tetragonal Sn2GaBa (I4/mmm, #139) by r²SCAN → mean atomic volume 31.5 Å3/atom
orthorhombic IrBiS3 (Pnma, #62) by r2SCAN+rVV10 → mean atomic volume 20.0 Å3/atom
Rb3Mo2Br9 (R3m) by r2SCAN+rVV10 → mean atomic volume 31.7 Å3/atom; vs measured: Rb3Mo2Br9 (P63/mmc): volume = 31.38 Å³/atom (diffraction)
orthorhombic MnRe2B3 (Cmcm, #63), NM calculation by GGA-PBE → mean atomic volume 9.5 Å3/atom
monoclinic FeMg3O4 (C2/m, #12) by r2SCAN+U → mean atomic volume 9.6 Å3/atom
tetragonal FeCuO2 (P41, #76) by r²SCAN → mean atomic volume 13.9 Å3/atom; vs measured: FeCuO2 (R-3m): volume = 11.41 Å³/atom (diffraction)
monoclinic VLiO2 (Cm, #8), NM calculation by r2SCAN+rVV10 → mean atomic volume 8.3 Å3/atom
rhombohedral Co3LiCs2F12 (R-3m, #166) by r²SCAN → mean atomic volume 14.9 Å3/atom
rhombohedral Be2Lu2Ba2O7 (R-3m, #166) by GGA-PBE → mean atomic volume 20.5 Å3/atom
triclinic Np2BrCl7 (P1, #1) by r2SCAN+rVV10 → mean atomic volume 25.5 Å3/atom
rhombohedral Fe2MnBa3O9 (R3m, #160) by r²SCAN → mean atomic volume 13.1 Å3/atom
BaNbO2N (Pmc21) by r2SCAN+rVV10 → mean atomic volume 14.2 Å3/atom
rhombohedral Fe3K4F12 (R-3m, #166) by r2SCAN+U → mean atomic volume 14.0 Å3/atom; vs measured: volume = 14.18 Å³/atom (296 K, diffraction)
trigonal RuCrCl6 (P-31m, #162) by r2SCAN+U → mean atomic volume 25.6 Å3/atom
Chevrel-phase Mo6AgS8 by r²SCAN → mean atomic volume 18.3 Å3/atom
trigonal Al5MoBC3 (P3m1, #156), NM calculation by r²SCAN → mean atomic volume 11.8 Å3/atom
orthorhombic NbSi (Pnma, #62) by r²SCAN → mean atomic volume 15.4 Å3/atom
rhombohedral CaKF3 (R3c, #161) by r2SCAN0 → mean atomic volume 16.6 Å3/atom
triclinic Al3Fe5O12 (P1, #1) by GGA-PBE → mean atomic volume 9.7 Å3/atom
rhombohedral MgNiO6H6 (R3, #146) by r2SCAN+rVV10 → mean atomic volume 7.0 Å3/atom
tetragonal AuCsCl3 perovskite by HSEsol → mean atomic volume 30.0 Å3/atom; vs measured: volume = 30.49 Å³/atom (diffraction)
monoclinic MnLa2K2Te5 (Cm, #8) by r²SCAN → mean atomic volume 37.3 Å3/atom
Na2FeO4 (Cmcm) by GGA-PBE → mean atomic volume 14.2 Å3/atom
rhombohedral LaNaSe2 (R-3m, #166) by r²SCAN → mean atomic volume 28.6 Å3/atom